First-principles data

rev-vdW-DF2 run on WO2Cl2 [Pmc21] finished: a = 8.002 Å, cell parameter along the b axis = 3.870 Å, c-axis lattice parameter = 7.664 Å, ρ_calc = 4.012 g/cm3, mean nearest-neighbour distance = 1.997 Å, shortest W–neighbor distance in the first coordination shell = 1.785 Å; vs experiment: WO2Cl2 (Immm): density = 4.586 g/cm³
r2SCAN run on Zn7S4Se3 [R3m] finished: a = 3.894 Å, c-axis lattice parameter = 66.78 Å, ρ_calc = 4.675 g/cm3, mean nearest-neighbour distance = 2.362 Å, shortest S–neighbor distance in the first coordination shell = 2.328 Å, longest S bond length in the first coordination shell = 2.364 Å
PBE run on K3BiNb2O9 [P4mm], +2.4% biaxial strain parallel to (001) finished: a = 4.200 Å, c-axis lattice parameter = 12.27 Å, ρ_calc = 5.033 g/cm3, mean nearest-neighbour distance = 2.209 Å, shortest Nb–neighbor distance in the first coordination shell = 1.927 Å, longest Nb bond length in the first coordination shell = 2.100 Å
PBE run on CdZnSeTe [R3m], +0.8% biaxial strain parallel to (0001) finished: a = 4.403 Å, c-axis lattice parameter = 21.24 Å, ρ_calc = 5.368 g/cm3, mean nearest-neighbour distance = 2.585 Å, shortest Te–neighbor distance in the first coordination shell = 2.686 Å, longest Te bond length in the first coordination shell = 2.847 Å
PBEsol run on YSc2GaN4 [I-4m2] finished: a = 4.563 Å, c-axis lattice parameter = 9.001 Å, ρ_calc = 5.396 g/cm3, mean nearest-neighbour distance = 2.222 Å
r2SCAN run on Pt4SiGe3 [Pm], +1% biaxial strain parallel to (100) finished: a = 5.694 Å, cell parameter along the b axis = 3.708 Å, c-axis lattice parameter = 6.162 Å, ρ_calc = 13.10 g/cm3, mean nearest-neighbour distance = 2.462 Å, shortest Pt–neighbor distance in the first coordination shell = 2.391 Å
rev-vdW-DF2 run on GeBi4Te7 [P-3m1], ε_[11-20] = +2.4%, uniaxial finished: a = 4.398 Å, c-axis lattice parameter = 23.75 Å, ρ_calc = 7.416 g/cm3, mean nearest-neighbour distance = 3.081 Å, shortest Te–neighbor distance in the first coordination shell = 3.022 Å, longest Te bond length in the first coordination shell = 3.288 Å; vs experiment: unstrained GeBi4Te7 (hexagonal, P-3m1): density = 7.61 g/cm³; unstrained GeBi4Te7 (trigonal, P-3m1): a = 4.351 Å
r2SCAN run on Hf3Si5C4Ge4 [P3m1], at 5 GPa finished: a = 3.476 Å, c-axis lattice parameter = 25.20 Å, ρ_calc = 6.391 g/cm3, mean nearest-neighbour distance = 2.108 Å, average distance from the Hf site to its first coordination shell = 2.099 Å
PBE+U run on weberite Na2CuCrF7 finished: a = 7.239 Å, cell parameter along the b axis = 10.49 Å, c-axis lattice parameter = 7.601 Å
PBE run on Mg2ZnO3 [C2/m], -1.5% biaxial strain parallel to (001) finished: a = 12.98 Å, cell parameter along the b axis = 2.985 Å, c-axis lattice parameter = 6.097 Å, ρ_calc = 4.679 g/cm3, mean nearest-neighbour distance = 2.103 Å, shortest O–neighbor distance in the first coordination shell = 2.095 Å
PBEsol run on In2SbBi [R3m], -0.8% biaxial strain parallel to (0001) finished: a = 4.645 Å, c-axis lattice parameter = 23.05 Å, ρ_calc = 6.483 g/cm3, mean nearest-neighbour distance = 2.841 Å, shortest Bi–neighbor distance in the first coordination shell = 2.873 Å, longest Bi bond length in the first coordination shell = 2.902 Å
PBEsol run on Mo3TlTe3 [P63/m] finished: a = 9.392 Å, c-axis lattice parameter = 4.560 Å, ρ_calc = 8.342 g/cm3, mean nearest-neighbour distance = 2.831 Å, shortest Mo–neighbor distance in the first coordination shell = 2.639 Å, longest Mo bond length in the first coordination shell = 2.846 Å; vs experiment: a = 9.434 Å
PBE run on Mg3CdZn2Te6 [Pm] finished: a = 7.845 Å, cell parameter along the b axis = 4.536 Å, c-axis lattice parameter = 11.16 Å, ρ_calc = 4.522 g/cm3, mean nearest-neighbour distance = 2.749 Å, angle between the a and c axes of the conventional cell = 90.03 degrees
PBE run on Sn3Ge3N8 [R3], -0.8% biaxial strain parallel to (0001) finished: a = 10.10 Å, c-axis lattice parameter = 6.337 Å, ρ_calc = 6.103 g/cm3, mean nearest-neighbour distance = 1.906 Å, shortest N–neighbor distance in the first coordination shell = 1.844 Å, longest N bond length in the first coordination shell = 2.063 Å
PBEsol run on GeYSbS4 [I-4m2], at 1 GPa finished: a = 5.395 Å, c-axis lattice parameter = 10.65 Å, ρ_calc = 4.410 g/cm3, mean nearest-neighbour distance = 2.667 Å, shortest Ge–neighbor distance in the first coordination shell = 2.625 Å, longest Ge bond length in the first coordination shell = 2.698 Å
r2SCAN run on Nb2CN [C2/m] finished: a = 13.71 Å, cell parameter along the b axis = 3.150 Å, c-axis lattice parameter = 6.315 Å, ρ_calc = 7.946 g/cm3, mean nearest-neighbour distance = 2.183 Å, angle between the a and c axes of the conventional cell = 103.2 degrees
PBEsol run on monoclinic NaOH, +1% biaxial strain parallel to (001) finished: a = 3.441 Å, cell parameter along the b axis = 3.404 Å, c-axis lattice parameter = 5.640 Å, ρ_calc = 2.108 g/cm3, mean nearest-neighbour distance = 1.416 Å, shortest H–neighbor distance in the first coordination shell = 0.978 Å; vs experiment: unstrained NaOH (Cmcm): density = 2.03 g/cm³
PBE run on IrRh2Co9 [P-62m], +1.5% biaxial strain parallel to (0001) finished: a = 4.569 Å, c-axis lattice parameter = 8.117 Å, ρ_calc = 10.51 g/cm3, mean nearest-neighbour distance = 2.502 Å, shortest Rh–neighbor distance in the first coordination shell = 2.609 Å, longest Rh bond length in the first coordination shell = 2.638 Å
rev-vdW-DF2 run on BN [P-6m2], -0.8% biaxial strain parallel to (0001) finished: a = 2.490 Å, ρ_calc = 2.370 g/cm3, mean nearest-neighbour distance = 1.438 Å, shortest B–neighbor distance in the first coordination shell = 1.438 Å, longest B bond length in the first coordination shell = 1.438 Å, lattice strain Δd/d_0 of the (0001) planes = -0.045 %; vs experiment: unstrained BN (zincblende, F-43m): density = 3.489 g/cm³ (theoretical density from lattice); unstrained BN (α-BN, graphite type, P-6m2): a = 2.504, c = 6.674 Å
PBE+D3(BJ) run on MoSbBr [P-6m2], at 2 GPa finished: a = 3.215 Å, c-axis lattice parameter = 13.95 Å, ρ_calc = 7.915 g/cm3, mean nearest-neighbour distance = 2.706 Å, shortest Mo–neighbor distance in the first coordination shell = 2.641 Å, longest Mo bond length in the first coordination shell = 2.771 Å
PBE run on Ho2Co3Ge5 [C2/c] finished: a = 11.03 Å, cell parameter along the b axis = 11.78 Å, c-axis lattice parameter = 5.724 Å, angle between the a and c axes of the conventional cell = 119.2 degrees
PBEsol run on HfNi2Si2 [I4/mmm] finished: a = 3.711 Å, c-axis lattice parameter = 9.604 Å, ρ_calc = 8.840 g/cm3, mean nearest-neighbour distance = 2.365 Å, shortest Ni–neighbor distance in the first coordination shell = 2.240 Å, longest Ni bond length in the first coordination shell = 2.240 Å
PBEsol run on In3Ga [Cmmm], at 3 GPa finished: a = 4.464 Å, cell parameter along the b axis = 4.825 Å, c-axis lattice parameter = 8.322 Å, ρ_calc = 7.674 g/cm3, mean nearest-neighbour distance = 2.994 Å, shortest In–neighbor distance in the first coordination shell = 2.934 Å
PBE+U run on Na2CaCrF7 [Ima2] finished: a = 11.16 Å, cell parameter along the b axis = 7.649 Å, c-axis lattice parameter = 7.884 Å
PBE run on Fe2Co2PtNi7 [Pmm2] finished: a = 3.571 Å, cell parameter along the b axis = 3.626 Å, c-axis lattice parameter = 10.62 Å, ρ_calc = 10.09 g/cm3, mean nearest-neighbour distance = 2.489 Å, shortest Co–neighbor distance in the first coordination shell = 2.467 Å
PBEsol run on PdCu7In4 [P-3m1], ε_[11-20] = +0.5%, uniaxial finished: a = 4.338 Å, c-axis lattice parameter = 10.83 Å, ρ_calc = 9.466 g/cm3, mean nearest-neighbour distance = 2.613 Å, shortest Cu–neighbor distance in the first coordination shell = 2.583 Å, longest Cu bond length in the first coordination shell = 3.209 Å
PBEsol run on LaPt5 [P6/mmm], -1.5% biaxial strain parallel to (0001) finished: a = 5.302 Å, c-axis lattice parameter = 4.421 Å, ρ_calc = 17.19 g/cm3, mean nearest-neighbour distance = 2.732 Å, shortest Pt–neighbor distance in the first coordination shell = 2.651 Å, longest Pt bond length in the first coordination shell = 2.689 Å; vs experiment: unstrained LaPt5 (P6/mmm): a = 5.39, c = 4.38 Å (quoted from Pearson's handbooks)
PBE run on Cu6SbAsS8 [Pm] finished: a = 6.253 Å, cell parameter along the b axis = 7.557 Å, c-axis lattice parameter = 6.549 Å, ρ_calc = 4.478 g/cm3, mean nearest-neighbour distance = 2.307 Å, angle between the a and c axes of the conventional cell = 90.11 degrees
PBE+U run on Na2CrF5 [C2/c] finished: a = 11.67 Å, cell parameter along the b axis = 5.532 Å, c-axis lattice parameter = 7.450 Å, angle between the a and c axes of the conventional cell = 112.7 degrees
PBEsol run on Cs2PtCl4 [P4/mmm] finished: a = 7.293 Å, c-axis lattice parameter = 4.677 Å, ρ_calc = 4.023 g/cm3, mean nearest-neighbour distance = 2.638 Å
PBE run on MgZn3O4 [Cm], -4.5% biaxial strain in the (100) plane finished: a = 22.54 Å, cell parameter along the b axis = 3.143 Å, c-axis lattice parameter = 5.420 Å, ρ_calc = 5.066 g/cm3, mean nearest-neighbour distance = 1.960 Å, shortest O–neighbor distance in the first coordination shell = 1.941 Å
PBE run on Te [Pmma] finished: a = 9.070 Å, cell parameter along the b axis = 3.187 Å, c-axis lattice parameter = 4.511 Å, ρ_calc = 6.501 g/cm3; vs experiment: Te (trigonal, P3121): density = 6.2 g/cm³ (298 K)